Calculated properties

cubic Na2S / HSE03 / calculated E_gap 3.3 eV
Pb2SnSe3 (space group C2/m), Ga substituting for Pb (site 2 of 2), 25% Ga / DFT (LDA) / calculated highest occupied to lowest unoccupied eigenvalue gap 0.000 eV
AlGaInN3 (space group P2_1, monoclinic), (001)-oriented surface, slab thickness = 4.9 Å / PBE+D3 / electron affinity (EA) 4.4 eV
Pb2SSe (space group R-3m), neutral Se vacancy, 52-atom cell, from the pure elements / SevenNet-l3i5 (machine-learned potential) / E_form 1.6 eV
GeSi2 (space group Pm), neutral Si vacancy (site 6 of 8), 24-atom cell, Si-rich / DFT-PBE / E_form 2.5 eV
Al4TeSeS2, neutral Te vacancy in a sheet, 32-atom cell / LAK (remark: doubtful) / electron affinity (EA) 3.9 eV
ordered Hf0.25Ti0.75O2 (space group P2/m, monoclinic), tantalum atom occupying a titanium lattice site (Ta_Ti) (site 1 of 2), sublattice concentration 1/6 / DFT-PBE / calculated maximum bandgap in the neighbourhood of the Fermi energy 2.218 eV / calculated highest occupied to lowest unoccupied eigenvalue gap 0.000 eV
In6Se3Te2S (space group Cm, monoclinic), 2D sheet, 2-layer slab / PBE+D3(BJ) / mean distance to the closest neighbouring atom 2.657 Å / geometric thickness (center to center of the outermost atoms) 14.08 Å / mean interlayer distance 8.484 Å
Ca2Sr2SiGe (space group Pmn2_1, orthorhombic), scandium atom occupying a calcium lattice site (Sc_Ca) (next to 1 Ge and 3 Si), sublattice concentration 1/8 / SevenNet-0 (machine-learned potential) / substitutional energy -0.1 eV
ordered PbTe0.25S0.75 (space group Pm-3m, cubic) / DFT-r2SCAN / V/N 29 Å³ per atom
SrSi2 (space group P4_132, cubic) / DFT-PBEsol / V/N 23 Å³ per atom [lab value: volume 23.04 Å³/atom (diffraction)]
ordered SnS1.75Se0.25 (space group Pm, monoclinic), antimony atom occupying a tin lattice site (Sb_Sn) (site 4 of 4), sublattice concentration 1/8 / PBE+D3(BJ) (remark: doubtful: the moment doesn't fit the electron count, so bands are partly filled on this k-mesh) / total spin moment ms of the cell 0.558 μ_B / maximum spin magnetic moment on a single atom 0.082 μ_B
N-phase NbNaO3 / DFT-PBEsol / ⟨ε∞⟩ 5.416 / n∞ (orientational average) 2.327 / optical birefringence (extraordinary minus ordinary) -0.066
gamma-GaSe, 2D sheet, 3-layer slab / DFT (LDA) / electron effective mass m* 0.13 mₑ
ordered Ge0.25Si0.75O2 (space group Cmmm, orthorhombic), neutral silicon vacancy (V_Si) (site 2 of 2), supercell size: 24 atoms / DFT-r2SCAN / total spin moment ms of the cell 3.97 μ_B / maximum spin magnetic moment on a single atom 0.494 μ_B
ordered Ge1.5Si1.5C (space group P3m1, trigonal), aluminum atom occupying a silicon lattice site (Al_Si) (site 2 of 3), sublattice concentration 1/12 / DFT-PBEsol / unit cell dimension a 3.413 Å / c lattice constant 12.21 Å / average bond length at the dopant site (3 nearest neighbors) 2.097 Å / relative change in mean atomic volume 1.236 %
Zn5S4Se (space group R3m), (11-20) surface, 7.8 Å film / DFT-PBE / surface energy σ 0.4 J/m^2
WSi2 (space group Fmmm) / SCAN / DOS near EF (about ±0.4 eV) 0.100 states/eV per atom
FeMo2 (space group Fmmm, orthorhombic), (001)-oriented surface, slab thickness = 12.9 Å / DFT-PBE / mean distance to the closest neighbouring atom 2.582 Å / film thickness (nucleus to nucleus) 10.52 Å / minimum atomic pair distance r_min 2.566 Å
V2Zr (space group I4_1/amd, tetragonal), at a (001) biaxial strain of -1.2% / BLYP / DOS near EF (about ±0.4 eV) 1.677 states/eV per atom
ordered Sn0.5Ge0.5 (space group R-3m, rhombohedral), (0001)-oriented surface, H-terminated 7.2 Å slab / DFT (LDA) (remark: doubtful: it includes the strain energy of another functional's geometry) / γ (relative to bulk and molecular H2) 0.303 J/m^2
fcc NbH2, fluorine atom occupying a hydrogen lattice site (F_H), sublattice concentration 1/16 / DFT-r2SCAN / DOS near EF (about ±0.4 eV) 0.304 states/eV per atom
ScFeGe (space group P31m), neutral Fe vacancy, 27-atom cell, from the pure elements / PET-OMat-S (machine-learned potential) / E_form 1.0 eV
Mo2S2SeTe, 2D sheet / SCAN (remark: doubtful) / ionization energy 5.0 eV